- CoRuP2 in P21/m, monoclinic: PBEsol atomic volume 12 Å^3/atom
- PbFCl-type NdSF: SevenNet-l3i5 (machine-learned potential) atomic volume 18 Å^3/atom [observed: volume 17.76 Å³/atom (diffraction)]